Calculated properties

| compound | space group | case | experiment | functional | remark | result |
|---|---|---|---|---|---|---|
| Rh3Ru5 | Im-3m | at the lattice parameters of Ru5Ni3 | - | PBEsol | - | calculated band gap 0.00 eV |
| BaI2 | R-3m | - | BaI2 (Pnma): formation enthalpy = -605 kJ/mol (298 K) | rVV10 | - | heat of formation -2.11 eV/atom |
| HgTe2Zn | P63mc | - | - | r2SCAN+SOC | - | calculated band gap 0.16 eV |
| FePd3 | R-3m | - | FePd3 (ordered AuCu3 type, Pm-3m): ordered moment = 2.73 μB (for Fe) | optB86b-vdW | - | average DOS within approximately ±0.2 eV of the Fermi level 0.979 states/eV per atom; mean magnitude of the group velocity on the Fermi surface 3.640 10⁵ m/s; spin polarization around the Fermi energy -24.28 %; max. atomic spin moment m_s 2.955 Bohr magnetons |
| Al5P4As | I-4 | - | - | WC | - | directionally averaged hole effective mass (harmonic mean) 0.326 m₀ |
| CoS2Se2V | P-6m2 | - | - | PBE+D3(BJ) | - | heat of formation -0.49 eV/atom |
| SnSi5C6 | P3m1 | -1.2% biaxial strain in the (0001) plane | - | PBE | - | calculated band gap 0.78 eV |
| HfSi8Ti3 | Amm2 | biaxial ε_∥ = -1%, (100) plane | - | r2SCAN+rVV10 | - | calculated band gap 0.00 eV |
| AgAu2Sn3 | R-3c | - | - | SevenNet-0 (machine-learned potential) | - | elastic stiffness coefficient c44 13.17 GPa |
| GeLi4SiTe6 | Cm | - | - | HSEsol | - | calculated band gap 1.37 eV |
| Ge3Si3N8 | C2 | -1.5% uniaxial strain along [001] | - | PBEsol | doubtful | directionally averaged hole effective mass (harmonic mean) 1.337 m₀ |
| AlGa2InSb4 | Pm | - | - | r2SCAN | - | calculated band gap 0.00 eV |
| manganese mononitride | Fm-3m | - | MnN (θ, tetragonally distorted rocksalt, I4/mmm): ordered moment = 3.3 μB (for Mn, 298 K, neutron powder diffraction) | PBE | - | average DOS within approximately ±0.2 eV of the Fermi level 0.610 states/eV per atom; mean magnitude of the group velocity on the Fermi surface 5.079 10⁵ m/s; spin polarization around the Fermi energy -17.81 %; max. atomic spin moment m_s 2.399 Bohr magnetons |
| Hf2KO6Sc | P4/mmm | at the lattice parameters of KScTi2O6 | - | PBE | - | nearest-neighbor distance averaged over all atoms 2.079 Å; avg. NN distance at the Hf site (6 neighbors) 1.958 Å |
| HfO2SSn | P4/mmm | - | - | PBEsol | - | calculated band gap 0.65 eV |
| NiAs-type CrTe | P63/mmc | -1% biaxial strain in the (0001) plane | unstrained CrTe (NiAs type, P63/mmc): ordered moment = 2.45 μB (for Cr) | BLYP | - | average DOS within approximately ±0.2 eV of the Fermi level 0.473 states/eV per atom; mean magnitude of the group velocity on the Fermi surface 3.503 10⁵ m/s; spin polarization around the Fermi energy 76.46 %; max. atomic spin moment m_s 3.814 Bohr magnetons; strain energy per atom 1.429 meV per atom; mean biaxial stress (tension positive) -0.917 GPa |